La₂ThO₄I₂ (I4/mmm, no. 139) by r2SCAN+D4 => net spin moment 0.00 μ_B/atom
In2O2(CO3) (Pnma) by a calculation of effective masses (r2SCAN on HSE06's structure, without spin-orbit coupling) => energy separation between the VBM and the opposite-spin valence band edge 0.00 eV
BaSeS (Cc, no. 9) by vdW-DF-cx => volume per atom 30.4 A^3/atom
silver(I) dicyanamide (P3₁21, no. 152) by r2SCAN+rVV10 => formation energy from the elements 0.39 eV per atom
YGa₂ (P6/mmm, no. 191) by r²SCAN => ρ(300 K) 27.7 μΩ cm [experiment: YGa2 (P6/mmm): resistivity = 48 μΩ cm (film, 295 K, four-probe)]
rhombohedral barium titanium oxide, temperature: 600 by r²SCAN => κL along the highest-κ direction at 600 K (r2SCAN, BTE) 3.75 W/m·K, smallest eigenvalue of the κL tensor at 600 K (r2SCAN-BTE) 3.68 W/m·K, ratio of largest to smallest principal lattice thermal conductivity at 600 K from the phonon Boltzmann equation at the r²SCAN level 1.02, isotropic average of the lattice thermal conductivity tensor at 600 K without isotopic disorder (phonon Boltzmann equation, r2SCAN meta-GGA) 3.74 W/m·K, r2SCAN BTE mode-averaged phonon linewidth normalized by frequency at 600 K 5.7 %, relative coherence contribution to the lattice thermal conductivity at 600 K (BTE, r2SCAN) 15 %
CsPt2Bi2 (I4/mmm) by r2SCAN+rVV10, for the best-conducting or the mean polarisation => lowest plasmon energy for the electric field along the most conductive direction or averaged over directions 1.49 eV
chalcopyrite copper gallium ditelluride by r2SCAN+rVV10 => net spin moment 0.00 μ_B/atom
Li2Pt2H3 (Pmmm) by r²SCAN => ρ(300 K) 3.5 μΩ cm
NaCl-type thorium nitride by r2SCAN+rVV10 => theoretical band gap Eg 0.00 eV
ThBC (Cmcm) by GGA-PBE => volume per atom 14.6 A^3/atom
NaTeO₃ (Ima2, no. 46) by r²SCAN => formation energy from the elements -1.32 eV per atom
ThAu2Ge2 (I4/mmm) by r²SCAN => planar-surface αs 42 %, −ε′/ε″ (633 nm) 0.00, reflectance at 633 nm 56 %, daylight transmittance at a film thickness of 10 nm 19 %, variation of reflectance R with polarisation at 633 nm 8 points, intermediate-to-maximum principal plasma frequency ratio 1
K₃CuSi₄ (Ama2, no. 40) by a learned potential, harmonic, on a structure that the potential relaxed and DFT didn't => MLIP-predicted lowest ω_opt(Γ) (< 0 if imaginary) 24 cm-1, MLIP highest zone-center phonon frequency without the non-analytical correction 492 cm-1, MLIP-predicted frequency of the softest cell-doubling mode (negative for an unstable mode) -21 cm-1, imaginary soft-mode frequency from an ML potential (most negative value, 0 if none) -21 cm-1, phonon ω_max (MLIP) 494 cm-1
LuYCo4 (F-43m) by a learned potential, Reuss's bound at 300 K, on a structure that the potential relaxed and DFT didn't => Reuss bulk modulus at 300 K from a machine-learning interatomic potential 109.9 GPa
TlSbS2 (Pm), gap: HSE06, wavelength: 589, thickness: 500 by r2SCAN with independent particles and HSE06's gap => ε∞ (IPA) 11.25 [experiment: TlSbS2 (P-1): electronic permittivity = 10.732 (300 K, refractive index dispersion)]
TiMoH3 (P4/nmm), ion: H, by: vacancy by the learned potential PET-MAD (on structures that it relaxed and DFT didn't) => vacancy-mediated H migration barrier (MLIP) 0.38 eV
Y₂CF₂ (P-3m1, no. 164) by r2SCAN+D4 => formation energy from the elements -2.73 eV per atom
Sc₂InC (P6₃/mmc, no. 194) by r2SCAN+rVV10, for the best-conducting or the mean polarisation => lowest plasmon energy for the electric field along the most conductive direction or averaged over directions 12.54 eV
TlPt2Se3 (P63mc) by r²SCAN => formation energy from the elements -0.52 eV per atom
K₂PbGeH₆ (Pm, no. 6) by G0W0 with spin-orbit coupling => theoretical band gap Eg 3.95 eV
Ag₂PdI₄ (Cmce, no. 64) by r2SCAN+rVV10 => effective mass of electrons 1.44 m0
Rb2Se2O5 (P1) by r²SCAN => volume per atom 21.1 A^3/atom
CuGaSeS (Pmm2, no. 25) by HSE => theoretical band gap Eg 1.24 eV [experiment: CuGaSeS (I-42d): optical gap = 1.92 eV (absorption)]
BaSrMg4N4 (P-3m1) by r²SCAN => mass density 4.18 g/cc, energy above the convex hull of competing phases 37 meV/atom, E_coh 3.79 eV per atom
HfTi2Sb (I-4), no spin by r²SCAN => formation energy from the elements -0.43 eV per atom
ordered Sn₀.₅Ge₀.₅F₂ (C2, no. 5) by rev-vdW-DF2 => mass density 4.36 g/cc, energy above the convex hull of competing phases 11 meV/atom
Na2SnGeF6 (R3m) by r²SCAN => volume per atom 17.6 A^3/atom
Ca₂BN₂(N₃) (C2/m, no. 12) by r²SCAN => theoretical Eg^dir 2.99 eV
Sc₂CI₂ (R-3m, no. 166) by HSE => theoretical band gap Eg 0.78 eV
Ag₃PSe₄ (Pmn2₁, no. 31) by r²SCAN => mass density 5.71 g/cc, E_coh 2.92 eV per atom
molybdic oxide (P2₁, no. 4) by r2SCAN+rVV10 => static k value 19.2 [experiment: MoO3 (phase not stated): static permittivity = 12 (77 K, at 10 kHz)]